Computed values

Compound; Space group; Case; experimental value; Theory; Remark; Volume [Å³/atom]
Ni9AuPb2; No. 123; -; -; DFT-r2SCAN; -; 13
Y2Cr2B3; C2/m; -; -; DFT-r2SCAN; -; 15
La3Li3Bi4; I-43d; -; -; DFT-PBEsol; -; 26
AlB2-type tantalum diboride; No. 191; -; volume 8.93 Å³/atom (diffraction); DFT-PBEsol; -; 9
Mg2HgZnS4; No. 121; -; -; PET-OMat-S+D3(BJ) (machine-learned potential); -; 22
Y2SnTe4; No. 8; at p = 1 GPa; -; DFT-HSE06; -; 34
trigonal barium disilicide; No. 164; uniaxially strained by -2% along [1-100]; unstrained BaSi2 (P-3m1): volume 25.20 Å³/atom (diffraction); CHGNet 0.3.0 (machine-learned potential); -; 26
PtPdIn4; No. 123; -; -; PET-OMat-S (machine-learned potential); -; 23
Ni2PtAl3; No. 65; -; -; DFT-r2SCAN; -; 13
Ni2CuSn; Fm-3m; -1% biaxial strain in the (111) plane; unstrained Ni2CuSn (Fm-3m): volume 13.05 Å³/atom (diffraction); DFT-HSE06; -; 13
PtSn2V2S10; P-3m1; -; -; rev-vdW-DF2; -; 20
PtZrSnSe6; No. 149; -; -; rev-vdW-DF2; -; 25
Sn2Te; No. 12; -; -; PET-OMat-S (machine-learned potential); -; 33
Pb2GeCdTe4; No. 65; -; -; DFT-PBEsol; -; 30
SrTiN2O8; C2/c; -; -; CHGNet 0.3.0+D3(BJ) (machine-learned potential); -; 12
Ag2HgSiS4; No. 31; biaxially strained by -1.5% in the (001) plane; -; DFT-HSE06; -; 22
MgLi2SnS4; No. 121; -; -; PBEsol+D3(BJ); -; 21
α-tantalum hemicarbide; No. 164; -; volume 13.77 Å³/atom (293 K, diffraction); SCAN; -; 14
L12 TiPd3; -; biaxially strained by -2.4% in the (111) plane; unstrained TiPd3 (Pm-3m): volume 13.94 Å³/atom (diffraction); DFT-r2SCAN; -; 14
La2Si2O7 (lanthanum disilicate); No. 12; -; La2Si2O7 (P-1): volume 13.17 Å³/atom (diffraction); MS1; -; 15
TaWNi12Ga2; No. 139; -; -; DFT-r2SCAN; -; 11
KLiSn4Cl10; No. 97; -; -; DFT-PBEsol; -; 25
Mg2Pd5Ag3Au2; Cm; at 2.5 GPa; -; EAM (force field); -; 16
LaYSbBi; No. 160; uniaxially strained by -1% along [11-20]; -; DFT-PBEsol; -; 32
Si2CGe; No. 35; uniaxially strained by +3% along [001]; -; MACE-MPA-0 (machine-learned potential); -; 15
In3Al3P4As2; No. 156; biaxially strained by +2% in the (0001) plane; -; MS0; -; 25
Ni3CuAl2; No. 156; biaxially strained by -1.2% in the (11-20) plane; -; DFT-r2SCAN; -; 12
TaAs (tantalum arsenide); No. 109; uniaxially strained by -1% along [100]; -; DFT-HSE06; -; 17
Ta3Zr2Fe2; C2/m; +1.2% biaxial strain in the (001) plane; -; PET-OMAD-S (machine-learned potential); -; 17
SeO3 (selenium trioxide); No. 114; -; volume 15.32 Å³/atom (diffraction); MACE-MPA-0+D3(BJ) (machine-learned potential); doubtful: it relaxed to a cell whose proportions differ from the given one's by over 8%; 17
Rb4PtAs2; No. 166; at p = 6 GPa; -; DFT-r2SCAN; -; 32
Na3VTe4; No. 160; at p = 1.5 GPa; -; sX-LDA; -; 27